compound	symmetry	lab value	functional	result
ScFe6Al6	Immm	-	GGA-PBE	magnetic moment 0.76 μB/atom
B20 MnSi	P213	ordered moment = 0.4 μB (cubic B20, for Mn, 0 K)	LDA (VWN)	near-Fermi-level density of states (DOS, window half-width ≈ 0.2 eV) 0.834 states/eV per atom; spin polarization ratio near the Fermi energy -23.89 %; maximum spin magnetic moment on a single atom 0.818 Bohr magnetons
Al2 In1 Sb3	P3m1	-	r²SCAN	C13 27.39 GPa; C33 101.4 GPa; C44 25.30 GPa; Poisson's ratio (Voigt–Reuss–Hill average) 0.267; hardness (Vickers, empirical estimate) 4.317 GPa; polycrystalline longitudinal sound velocity 4.364 km s⁻¹
As1 Ga1 In1 Sb1	P3m1	-	PET-OMAD-S (machine-learned potential)	compression modulus 51 GPa